Task: estimate the EAM (force field) result for Fe2PdNi (P4/mmm, tetragonal) (-1.5% (001) biaxial strain).
Answer: volume 12.4 Å³ per atom

Q: What does LDA give for Zr3C2 (P63/mmc, hexagonal) (P = 2 GPa)?
A: The volume is 14.9 Å³ per atom.

Q: What does PBE give for CdMnO2 (R-3m, rhombohedral) (+1.5% (0001) biaxial strain) (remark: not the ground state)?
A: The volume is 12.6 Å³ per atom.

Task: estimate the rev-vdW-DF2 result for GeF2 (P212121, orthorhombic).
Answer: volume 15.7 Å³ per atom
As measured, it has a volume of 16.73 Å³/atom (diffraction).

Task: estimate the PBE result for ZnHfO3 (R3c, rhombohedral).
Answer: volume 11.7 Å³ per atom

Task: estimate the SevenNet-0 (machine-learned potential) result for Ga3AlO6 (Cm, monoclinic).
Answer: volume 10.6 Å³ per atom

Q: What does PBEsol give for Cd2SeTe (P3m1, trigonal)?
A: The volume is 30.8 Å³ per atom.

Task: estimate the optB88-vdW result for AlCu (R-3m, rhombohedral) (-2% (0001) biaxial strain).
Answer: volume 13.6 Å³ per atom
When unstrained AlCu (C2/m) is measured, the volume is 14.03 Å³/atom (diffraction).

Q: What does rVV10 give for CaCdPF (P4/nmm)?
A: The volume is 18.8 Å³ per atom.

Q: What does WC give for SnSi3O8 (C2/m, monoclinic) (P = 3 GPa)?
A: The volume is 8.9 Å³ per atom.

Task: estimate the PBE result for rutile GeO2 (P42/mnm) (started as Pnnm).
Answer: volume 9.6 Å³ per atom
Experiment gives it a volume of 9.22 Å³/atom (diffraction).

Task: estimate the rev-vdW-DF2 result for RuCuNb2 (P4/mmm, tetragonal).
Answer: volume 15.5 Å³ per atom